DFT results

formula & space group & theory & calculated bandgap [eV] & experimental value \\
\hline
trigonal BaHgO2 & P-31m & r²SCANh & 3.31 & - \\
Mg2PoTe & I-42d & an optimally tuned hybrid with spin-orbit coupling & 2.73 & - \\
triclinic BrRe3SSe3 & P-1 & r²SCAN+rVV10 & 1.12 & - \\
orthorhombic F6KW & Imm2 & r²SCAN+U & 2.09 & - \\
triclinic tin hypothiodiphosphate (Sn2P2S6) & P-1 & r²SCAN+rVV10 & 2.25 & - \\
Li9SbAs2 & I4/mmm & hybrid DFT (HSE06) & 1.53 & - \\
tetragonal lead tetrafluoride (PbF4) & I4/mmm & hybrid DFT (HSE06) & 3.84 & - \\
monoclinic CdF7InPb & Cm & hybrid DFT (HSE06) & 5.85 & - \\
orthorhombic Cu2Se3Si & Cmc21 & HSEsol & 1.80 & - \\
orthorhombic lithium magnesium nitride & - & hybrid DFT (HSE06) & 3.48 & LiMgN (alloy, Fm-3m): band gap 3.3 eV \\
orthorhombic GeLi5N3 & C2221 & hybrid DFT (HSE06) & 4.08 & - \\
hexagonal AsBeNa & P63/mmc & DD-RSH-CAM with spin-orbit coupling & 2.17 & - \\